Computed values

formula & symmetry & case & method & remark & result & lab value \\
\hline
Ca2SnTe3 & Immm & - & DFT (LDA) & doubtful & reciprocal of the direction-averaged inverse hole effective mass 0.322 m₀ & - \\
cotunnite lead chloride & #62 & (100) surface, film thickness 7.7 Å & hybrid DFT (HSE06) & - & ionisation energy 7.29 eV & - \\
Al1 Ga2 P2 Sb1 & #44 & (100) surface, film thickness 8.0 Å & DFT-PBEsol & - & calculated bandgap energy 1.02 eV & - \\
Ga2 Ge1 Mg1 N4 & #25 & - & DFT-PBEsol & - & absorption edge at α = 10 μm⁻¹ 3.425 eV; reflectance at 589 nm 19.78 %; 589 nm refractive index 2.592; extinction coefficient k at 589 nm 0.152; 193 nm refractive index 2.581; extinction coefficient k at 193 nm 1.488 & - \\
Hf1 Se1 Te1 & #6 & two-dimensional crystal, layer count 1 & HSE12s & doubtful & calculated Eg^dir 0.330 eV & - \\
Al4 Co1 Cu2 & #166 & - & SevenNet-0 (machine-learned potential) & - & lowest zone-centre optic mode frequency (negative when imaginary) 63.82 1/cm & - \\
As1 Ga2 In3 P4 & #119 & - & PBEsol+D3(BJ) & - & calculated largest energy gap near the Fermi level 0.494 eV; calculated E_gap (HOMO-LUMO) 0.494 eV & - \\
Mg1 O3 Zn2 & #6 & - & r²SCAN+D3(BJ) & - & calculated largest energy gap near the Fermi level 1.917 eV; calculated E_gap (HOMO-LUMO) 1.917 eV & Mg1 O3 Zn2 (alloy, P63mc): band gap = 3.99 eV (film, optical transmission) \\
Br2 Cl4 Cs2 Hf1 & #12 & (100) surface, film thickness 6.4 Å & TM & - & calculated bandgap energy 3.83 eV & - \\
Al9 Mo1 Ti1 W1 & #42 & Si_Al center (next to 8 Al, 1 Mo, 1 Ti and 2 W), 1 out of 27 & hybrid DFT (HSE06) & - & density of states N(E) averaged over approximately EF ± 0.4 eV 0.277 states/eV per atom & - \\
ZrAg5 & C2/m & (110) surface, 11.0 Å film & HISS & - & calculated bandgap energy 0.00 eV & - \\
Ru1 Ta5 & #65 & (010) surface, film thickness 6.8 Å & DFT (LDA) & - & density of states N(E) averaged over approximately EF ± 0.2 eV 1.075 states/eV per atom & - \\
Ba2 O6 Ru1 Ta1 & #225 & In_Ta center, 1 out of 4 & DFT (LDA) & - & density of states N(E) averaged over approximately EF ± 0.4 eV 0.393 states/eV per atom; spin polarisation near the Fermi level -33.92 %; total spin moment per cell 5.158 Bohr magnetons; largest atomic spin magnetic moment 0.961 Bohr magnetons & - \\
As2 Co1 Ru1 Sr1 & #119 & Ru_Co× center, calculated in a cell of 25 atoms & DFT-PBEsol & - & density of states N(E) averaged over approximately EF ± 0.4 eV 0.462 states/eV per atom & - \\
S1 Se1 Zr1 & #62 & - & MACE-MPA-0 (machine-learned potential) & - & E_form -1.34 eV/atom & - \\
Ag3Cu2Al3 & P3m1 & neutral Al-on-Cu antisite (next to 3 Ag and 9 Cu), 32-atom cell & DFT (r2SCAN) & - & mean radial shift ⟨Δr⟩ of the defect's first neighbours (negative if inward) 0.013 Å; max. displacement of host atoms 0.036 Å & - \\
Ti6CuGa2 & P-62m & (10-10) surface, 18.8 Å film & HSEsol & - & density of states N(E) averaged over approximately EF ± 0.2 eV 0.728 states/eV per atom & - \\
Bi3 O12 Sb1 W2 & #8 & - & DFT (r2SCAN) & doubtful: it includes the strain energy of another functional's geometry & alloy formation enthalpy from the C2/m parent compounds Bi2WO6 and Sb2WO6 0.721 meV/atom & - \\
CaCu2Al & - & (11-20) film, about 10 Å thick, with Sn for the outermost Al & vdW-DF-cx & - & WF 3.79 eV & - \\
Al1 Ga6 In1 N8 & #156 & N_i× center, calculated in a cell of 48 atoms & DFT (LDA) & - & total spin moment per cell 1 Bohr magnetons; largest atomic spin magnetic moment 0.439 Bohr magnetons & - \\
Ba1 Cu2 O2 & #141 & Ti_Ba center, 25% Ti-doped & hybrid DFT (HSE06) & doubtful & calculated largest energy gap near the Fermi level 0.688 eV & - \\
Ga1 In3 Se4 & - & two-dimensional crystal & SCAN & - & calculated bandgap energy 1.81 eV & - \\
Co3 Fe2 Pt3 & #47 & Al_Fe center, 1 out of 8 & DFT-PBEsol & - & density of states N(E) averaged over approximately EF ± 0.4 eV 0.993 states/eV per atom; spin polarisation near the Fermi level -34.78 %; total spin moment per cell 42.74 Bohr magnetons; largest atomic spin magnetic moment 2.870 Bohr magnetons & - \\
dibarium nitride (Ba2N) & #166 & (10-11) surface, film thickness 6.7 Å & hybrid DFT (HSE06) & doubtful: it includes the strain energy of another functional's geometry & surface energy 0.23 J/m² & - \\
MgRh2Zn & P4/mmm & neutral Rh-on-Mg antisite, 32-atom cell & DFT (r2SCAN) & - & density of states N(E) averaged over approximately EF ± 0.4 eV 0.718 states/eV per atom & - \\
rubidium hydrosulfide (RbHS) & #160 & - & DFT-PBEsol & - & unit-cell edge length a 5.153 Å; lattice parameter c 9.983 Å & - \\
Ge1 Pd1 Pt1 & #129 & - & DFT (r2SCAN) & - & bulk elastic modulus 172 GPa & - \\
La2 Pd1 Si3 & #191 & As_Si center, 1 out of 12 & DFT-PBEsol & - & substitutional energy -0.24 eV & - \\
Cu3 Nb2 O8 & #2 & Ce_Nb center, 1 out of 4 & DFT-PBEsol & not the ground state & density of states N(E) averaged over approximately EF ± 0.4 eV 0.320 states/eV per atom; largest atomic spin magnetic moment 0.522 Bohr magnetons & - \\
Al1 N2 Sc1 & #160 & S_N center (next to 4 Sc), 1 out of 16 & OFR2 & - & total spin moment per cell 1 Bohr magnetons; largest atomic spin magnetic moment 0.165 Bohr magnetons & - \\
Mo5 Nb1 Ti1 & #42 & (100) surface, film thickness 7.9 Å & HISS & - & WF 3.66 eV & - \\
Cd1 S3 Zn2 & #157 & As_S center (next to 2 Cd and 2 Zn), 1 out of 18 & hybrid DFT (HSE06) & - & calculated largest energy gap near the Fermi level 1.470 eV; total spin moment per cell 1 Bohr magnetons; largest atomic spin magnetic moment 0.314 Bohr magnetons & - \\